Simulation summary

| formula | space group | case | measured | functional | calculated band gap [eV] |
|---|---|---|---|---|---|
| LaAlGe | No. 109 | +3.6% biaxial strain in the (001) plane, other dimensions held | unstrained LaAlGe (body-centred tetragonal, LaPtSi type, I41md): band gap = 0 eV (metallic, no gap) | DFT (r2SCAN) | 0.00 |
| OsO2 | P42/mnm | at 15 GPa | - | DFT (PBEsol) | 0.00 |
| cubic BAs | No. 216 | +0.8% biaxial strain in the (111) plane | unstrained BAs (cubic (zinc blende), F-43m): band gap = 1.82 eV (single crystal, 300 K, UV-visible absorption) | DFT (PBEsol) | 1.05 |
| PtK2 | No. 225 | - | - | DFT-LDA | 1.54 |
| wurtzite GaN | P63mc | -2.25% biaxial strain in the (0001) plane, other dimensions held | unstrained GaN (wurtzite, P63mc): band gap = 3.4 eV (optical) | HSE06@PBE | 3.48 |
| cubic Li2S | - | - | - | PBE0@PBE | 5.00 |
| BN | F-43m | +2% biaxial strain in the (001) plane | unstrained BN (cubic (zincblende), F-43m): band gap = 6.0 eV (indirect) | BLYP | 4.34 |
| wurtzite ZnO | No. 186 | at 8 GPa | ZnO (wurtzite, P63mc) at ambient pressure: band gap = 3.4 eV (300 K) | B3LYP | 3.02 |